compound & symmetry & experiment & functional & result \\
\hline
SrIrNiP2 & I-4m2 & - & MACE-MPA-0 (machine-learned potential) & shear modulus (VRH average) 25.36 GPa; VRH Young's modulus 67.98 GPa; elastic modulus C$_{11}$ 151.3 GPa; elastic modulus C$_{12}$ 41.06 GPa; elastic modulus C$_{13}$ 49.92 GPa; elastic modulus C$_{33}$ 80.22 GPa \\
YPb$_{2}$SbO$_{6}$ & C2/m, #12 & YPb2SbO6 (C2/c): volume 14.33 Å³/atom (300 K, diffraction) & r2SCAN meta-GGA & average volume per atom 14 Å³/atom \\